Computed values

Crystal	Space group	System	Method	Result	measured
PdTh2	I4/mcm	-	DFT (r2SCAN)	crystallographic density D_x 11.86 g/cm³; cohesive energy 5.84 eV/atom; electronic DOS g(E_F) 0.97 per eV per atom	-
TaMnBa4O8	Cmmm	-	r²SCAN+U	crystallographic density D_x 6.82 g/cm³; energy relative to competing phases -31 meV atom⁻¹	-
BiTeCl	P63mc	-	DFT (PBE)	formation energy from the elements -0.63 eV/atom	formation enthalpy -165 kJ/mol (give or take 0.023, at 298 K, from vapour pressures)
Mn2Mg3Tl4S7	P3m1	-	DFT (r2SCAN)	net spin moment 0.00 μ_B/atom	-
WFeBa2O6	P-6m2	-	r²SCAN+U	maximum local moment m_max 3.93 μB; J_s 0.00 T; energy advantage of parallel spin alignment over the best alternative arrangement -7 meV per magnetic atom	WFeBa2O6 (I4/m): ordered moment 3.49 μB (for Fe, 10 K, neutron powder diffraction)
Au2CsAs	I41/amd	-	DFT (r2SCAN)	crystallographic density D_x 7.04 g/cm³; energy relative to competing phases -15 meV atom⁻¹; cohesive energy 3.02 eV/atom	-
TiSe	Pm-3m	-	DFT (PBE)	formation energy from the elements -0.85 eV/atom	TiSe (phase not stated): formation enthalpy -222 kJ/mol (298.15 K, provisional value, uncertainty 42 kJ/mol, phase homogeneity range uncertain, calorimetry)
TiCrLaBaO6	F-43m	-	r²SCAN+U	net spin moment 0.00 μ_B/atom	-
TlSmTe2	R-3m	-	r²SCAN+rVV10	shear modulus 21 GPa; tensile modulus 53 GPa	-
FeV2B2H	P4/mbm	-	DFT (r2SCAN)	bulk modulus B_0 257 GPa	-
MnKO2	Pmn21	-	r²SCAN+rVV10	crystallographic density D_x 4.00 g/cm³; cohesive energy 4.55 eV/atom	-
AlBeSc	P-62m	spin polarization neglected	DFT (r2SCAN)	bulk modulus B_0 87 GPa	-
NiCuF4	P21/c	-	DFT (r2SCAN)	calculated energy band gap 1.29 eV	-
PH2F3	P1	-	r²SCAN+D4	V/N 11.1 Å³ per atom	-
alpha-LiAlO2	R-3m	-	hybrid DFT (HSE06)	calculated energy band gap 8.50 eV	-
AgRa2Sb	Fm-3m	-	hybrid DFT (HSE06)	calculated energy band gap 0.61 eV	-